DFT results

r2SCAN predicts that GeSi7 (Cm) (started as P1) (remark: doubtful: it includes the strain energy of another functional's geometry) has a formation enthalpy of 0.0 eV/atom.
PBEsol predicts that ScGaO3 (R3c) has a lowest Γ-point phonon frequency excluding acoustic modes (imaginary reported as negative) of 170.1 1/cm, an orientationally averaged electronic relative permittivity ε_r,∞ of 4.671, an orientationally averaged refractive index in the long-wavelength limit of 2.161 and an extraordinary minus ordinary refractive index of -0.052.
rigid-ion Morse (force field) predicts that MgZn3O4 (P-4m2) has a lowest Γ-point phonon frequency excluding acoustic modes (imaginary reported as negative) of 112.2 1/cm.
PBEsol predicts that SnSiO4 (Cmmm) (+3% biaxial strain in the (001) plane) has a volume per atom of 10 Å³ per atom.
PBE+D2 gives MnPS3 (C2/m) a total magnetic moment per atom of 0.0 μB/atom.
PBE gives MgCdSn2O6 (R3) (+1.8% shear strain between [11-20] and [0001]) a hole effective mass m_h* harmonically averaged over directions of 2.387 m0, a strain energy per atom of 0.572 meV per atom and a shear stress τ of 0.768 GPa.
optB88-vdW gives 3R-WS2 (R3m) (-1.6% uniaxial strain along [11-20]) a strain energy per atom of 3.418 meV per atom and a stress along the uniaxial loading direction (positive for tension) of -3.776 GPa.
SevenNet-0 (machine-learned potential) predicts that MnVSb2 (P-3m1) has a formation enthalpy of 0.0 eV/atom.
GFN1-xTB (tight binding) predicts that Si8CGe7 (C2) (+1.5% biaxial strain in the (001) plane, other dimensions held) has a hole effective mass m_h* harmonically averaged over directions of 0.277 m0, a strain energy per atom of 5.874 meV per atom and a direction-averaged in-plane stress σ_ip (positive for tension) of 2.835 GPa.
PBEsol gives AgAsSe2 (P3m1) a volume per atom of 26 Å³ per atom. In the lab, AgAsSe2 (R-3m) shows a volume of 22.54 Å³/atom (diffraction).
PBE predicts that Zn2SnGeO6 (R3) has a calculated E_g^dir of 1.200 eV.
PBEsol gives Sr3Mn2O8 (R-3m) a hole effective mass m_h* harmonically averaged over directions of 2.069 m0 and a largest atomic spin magnetic moment of 1.580 μB.
PBE+D3 gives an atomically thin sheet of Sb2STe2 (+0.75% biaxial strain in its plane) a calculated E_gap of 0.8 eV.
PBEsol predicts that Hf2TiMoC4 (C2/m) (-1.5% uniaxial strain along [010], other dimensions held) has a DOS within ~0.2 eV of E_F of 0.340 states/eV per atom, a strain energy per atom of 4.661 meV per atom and a stress along the uniaxial loading direction (positive for tension) of -8.590 GPa.
r2SCAN gives HfSiC2 (P6_3mc) (+0.5% biaxial strain in the (10-10) plane) (remark: without LO-TO splitting) a highest phonon wavenumber at q = 0 (without LO–TO splitting) of 850 1/cm.
GFN1-xTB (tight binding) predicts that AgBr (F-43m) has an incompressibility of 38 GPa. When AgBr (Fm-3m) is measured, the bulk modulus is 40.5 GPa (300 K).
rev-vdW-DF2 gives CuSnO2 (P4mm) (-1.2% biaxial strain in the (001) plane) a mean Fermi velocity ⟨v_F⟩ of 5.026 10⁵ m/s, a strain energy per atom of 2.956 meV per atom and a direction-averaged in-plane stress σ_ip (positive for tension) of -2.550 GPa.
AM05 predicts that L11 NiCu has a volume per atom of 11 Å³ per atom.
PET-OMat-S (machine-learned potential) predicts that TaVMoO8 (Cm) (+1% uniaxial strain along [001]) has a strain energy per atom of 0.383 meV per atom and a stress along the uniaxial loading direction (positive for tension) of 0.840 GPa.
PBE gives YInN2 (P4/nmm) (on the lattice of ScInN2) an incompressibility of 260 GPa.
PET-OMAD-S (machine-learned potential) gives an atomically thin sheet of GaSe (+0.5% uniaxial strain along a shortest lattice vector) a lowest Γ-point phonon frequency excluding acoustic modes (imaginary reported as negative) of 48.87 1/cm.
r²SCAN+rVV10 predicts that h-BN (P6_3/mmc) (+1.5% uniaxial strain along [1-100]) (remark: doubtful) has a hole effective mass m_h* harmonically averaged over directions of 1.084 m0.
GFN1-xTB (tight binding) predicts that GeSi5N8 (Pm) has a calculated E_g^dir of 4.114 eV.
r2SCAN predicts that spinel HgCr2S4 has a theoretical density of 5.266 g/cm^3, an average nearest-neighbor distance of 2.434 Å, a lattice parameter along the a axis of 10.30 Å and an average of the 4 shortest interatomic distances from the Hg site of 2.515 Å. Measurements on it find a density of 5.32 g/cm³ (spinel) and a = 10.256 Å (normal cubic spinel, 300 K, powder XRD).